Simulation summary

Calculations on ScIn<sub>2</sub>N<sub>3</sub> (#36) with PET-OMat-S (machine-learned potential) yield a V/N of 15.6 A^3/atom.
With PBE, we obtain for Hf<sub>Ti</sub> in TiWAl<sub>4</sub> (#38) (Hf doping level: 16.7%) a N(E) within ~0.4 eV of E<sub>F</sub> of 0.568 states/eV per atom.
With WC, we obtain for the (001) facet of strontium disilicide (SrSi<sub>2</sub>) (#212) (6.5 Å slab) an E<sub>surf</sub> of 0.97 J/m2.
With PBE+D4, we obtain for a nanosheet of gallium(II) sulfide (GaS) (#166) (3-layer-thick film) an electron affinity χ of 3.99 eV.
Calculations on YSc2N3 (I4/mmm) with LDA yield a V/N of 12.0 A^3/atom.
With MACE-MPA-0 (machine-learned potential), we obtain for a neutral O vacancy (site 2 of 6) in Al3GaO6 (Cm) (30-atom cell, from the pure elements) an E<sub>form</sub> of 6.55 eV.
Calculations on the (010) facet of Ta<sub>2</sub>NbTe<sub>6</sub> (#12) (7.2 Å slab) with PBEsol yield a N(E) within ~0.2 eV of E<sub>F</sub> of 0.553 states/eV per atom.
With PBEsol, we obtain for the (110) facet of TiNbRu<sub>2</sub> (#225) (4.4 Å slab) a vacuum work function of 4.40 eV.
Calculations on ferroelectric orthorhombic hafnium oxide with PBE (remark: doubtful: it includes the strain energy of another functional's geometry) yield an enthalpy of formation of -3.53 eV/atom. Measurements on HfO2 (phase not stated) find a formation enthalpy of -1113 kJ/mol, or -3.845 eV/atom (298 K).
With PBEsol, we obtain for Ge<sub>Hf</sub><sup>0</sup> in HfNiGe (#119) (+2% biaxial strain in the (001) plane of the ordered structure, 24-atom supercell) a mean outward NN displacement Δr around the defect of -0.022 Å and a greatest distance moved by any host atom of 0.083 Å.
Calculations on the (001) facet of RuNiGe<sub>2</sub> (#4) (14.2 Å slab) with PBE yield a calculated E<sub>g</sub> of 0.00 eV.
With PBEsol, we obtain for GeSn3Si2N8 (Pm) (remark: doubtful: the cell and its end members may not have kept one structure) a formation energy referenced to the Pm phases of GeSi<sub>5</sub>N<sub>8</sub> and GeSn<sub>5</sub>N<sub>8</sub> of 67.06 meV atom⁻¹.
Calculations on the (010) facet of ordered Zr<sub>0.5</sub>Ti<sub>0.5</sub>WN (#38) (7.0 Å slab) with PBE (remark: doubtful: the cell's symmetry or starting geometry may have kept it from a lower structure) yield an E<sub>surf</sub> of 2.42 J/m2.
With r²SCAN, we obtain for V<sub>F</sub><sup>0</sup> in CoTiF<sub>6</sub> (#225) (32-atom cell, chemical potentials of the pure elements) (remark: not the ground state) an E<sub>form</sub> of 3.64 eV.
Calculations on ScCuS2 (P3m1) with HSEsol yield a calculated direct band gap of 2.634 eV. In experiments on ScCuS2 (P3m1), the smallest direct gap is 2.3 eV (optical absorption).
Calculations on RbAuBr<sub>3</sub> (#12) with PBEsol+D3 yield a calculated direct band gap of 0.713 eV.
Calculations on a neutral Bi vacancy in Li3Bi (P63/mmc) (24-atom cell) with PBE+D3 (remark: doubtful: the moment doesn't fit the electron count, so bands are partly filled on this k-mesh) yield a total spin moment per cell of 0.779 Bohr magnetons and a maximum local spin moment of 0.011 Bohr magnetons.
With PBE, we obtain for Ba<sub>Sr</sub> in Sr<sub>2</sub>LaFeO<sub>6</sub> (#148) (1-in-6 replacement) a total spin moment per cell of 9.002 Bohr magnetons and a maximum local spin moment of 2.436 Bohr magnetons.
Calculations on AlGaP2 (P-4m2) with rSCAN yield a maximum zone-centre vibrational frequency of the computational cell of 439.4 cm⁻¹ and a formation energy referenced to the F-43m phases of AlP and GaP of 2.461 meV atom⁻¹.
Calculations on HfSiC<sub>2</sub> (#160) with PBE (remark: doubtful) yield a direction-averaged hole mass m<sub>h</sub> (harmonic mean) of 1.255 m_0.
With MACE-MPA-0 (machine-learned potential), we obtain for C<sub>N</sub> in Zr<sub>3</sub>N<sub>2</sub> (#167) (1-in-12 replacement) a substitutional energy of 1.80 eV.
With LDA, we obtain for the (110) surface of NaAgCl2 (P4/mmm) (5.5 Å film) a calculated E<sub>g</sub> of 1.48 eV.
With PET-OMat-S+D3(BJ) (machine-learned potential), we obtain for WMo<sub>2</sub>S<sub>6</sub> (#8) a V/N of 17.5 A^3/atom.
With rev-vdW-DF2, we obtain for Br substituting for Te (next to 6 Ge) in Sc2Ge2Te5 (P-3m1) (1 in 20) (remark: doubtful) a total spin moment per cell of 0.265 Bohr magnetons and a maximum local spin moment of 0.012 Bohr magnetons.